Mo2S3Se (space group C2/m), sheet, 2 layers; PBE+D3(BJ); electron affinity 3.90 eV
indium phosphide (InP), (110) face, film thickness 10.5 Å; PBE; electron affinity 4.13 eV [expt.: electron affinity 4.38 eV (single crystal, (110) face, photoelectric threshold minus gap)]
In2SSe (space group R3m), isolated sheet, 2-layer; LDA; electron affinity 4.81 eV
rhombohedral aluminum carbide(11-20), film thickness 6.7 Å; WC; electron affinity 3.31 eV
AsNaZn(100) (space group P4/nmm), film thickness 10.3 Å; PBEsol; electron affinity 3.52 eV
Bi2GeSe2Te2(10-11) (space group R-3m), film thickness 3.6 Å; optB88-vdW; electron affinity 4.37 eV
CuLiS(101) (space group P4_2/mmc), film thickness 12.7 Å; HSE06+D4; electron affinity 1.96 eV
N2OTi2(110) (space group Cmc2_1), film thickness 15.6 Å; PBE (remark: doubtful: the cells may differ in a second way, such as a distortion that only some of them made, so their differences needn't come from the stated change); electron affinity 2.82 eV
AgCl (space group P63mc), (10-10) surface, 3.6 Å film; PBEsol; electron affinity 3.79 eV [expt.: AgCl (Fm-3m): electron affinity 3 eV]
alpha-germanium monosulfide, isolated sheet, 1 monolayer; rev-vdW-DF2; electron affinity 3.52 eV [expt.: GeS (Pnma): electron affinity 4.11 eV (photoemission ionisation energy minus band gap)]
magnesium oxide (MgO), thin (001)-oriented layer, about 10 Å thick, with germanium in place of the outermost magnesium; WC; electron affinity 3.03 eV
GaInSb2(11-20) (space group P3m1), film thickness 8.9 Å; PBE; electron affinity 3.59 eV
hexagonal molybdenum ditelluride, isolated sheet, 2-layer; LDA; electron affinity 4.05 eV [expt.: MoTe2 (P63/mmc): electron affinity 4.14 eV (film, 5.6 nm, UPS valence edge combined with the Tauc gap)]
ZnWO4 (space group P2/c), (001) surface, 10.0 Å film; r2SCAN; electron affinity 4.59 eV
AlInP2(11-20) (space group P3m1), film thickness 18.0 Å; PBEsol; electron affinity 4.02 eV
SSeW (space group R3m), isolated sheet, 3-layer; LDA (remark: doubtful); electron affinity 5.33 eV
BiSbSeTe2 (space group R3m), isolated sheet, 2-layer; r2SCAN+D3(BJ) (remark: doubtful); electron affinity 4.50 eV
MoTe4W, isolated sheet; PW91; electron affinity 3.61 eV
rock-salt PbSe (space group Fm-3m), (001) surface, 6.1 Å film; PBEsol; electron affinity 3.26 eV [expt.: PbSe (Fm-3m): electron affinity 4.2 eV]
Cl2KRb(11-20) (space group R-3m), film thickness 9.0 Å; PBE; electron affinity 1.45 eV
CdCl2-type cadmium bromide, isolated sheet, 1 monolayer; PBE+D3; electron affinity 3.97 eV
HfSnS4 (space group Imma), (110) surface, 5.1 Å film; HSE06@PBE; electron affinity 4.48 eV
Bi2MgSn(11-20) (space group R3m), film thickness 9.7 Å; revPBE; electron affinity 4.04 eV
CdPbSe2(100) (space group Pmn2_1), film thickness 6.1 Å; PBE; electron affinity 4.13 eV
AlAs3Ga2(010) (space group Imm2), film thickness 12.1 Å; PBEsol; electron affinity 4.28 eV
BiSbTe3 (space group R3m), isolated sheet, 1 monolayer; PBE0@PBE (remark: doubtful); electron affinity 3.79 eV
InO3Sc(11-20) (space group R3c), film thickness 10.9 Å; PBE; electron affinity 4.55 eV
rock-salt LiCl (space group Fm-3m), (001) surface, 7.6 Å film; LDA; electron affinity 1.33 eV
BiSeCl (space group Pnma), (001) surface, 15.6 Å film; PBE; electron affinity 4.39 eV
AlSb (space group F-43m), (110) surface, 13.1 Å film; PBE+D3(BJ); electron affinity 4.00 eV [expt.: electron affinity 3.65 eV (single crystal, (110) face, photoelectric threshold minus gap)]
As3Ga2In(010) (space group Imm2), film thickness 6.2 Å; r2SCAN; electron affinity 4.86 eV
germanium (Ge), (001) face, 17.3 Å thick hydrogen-passivated film; PBE; electron affinity 4.11 eV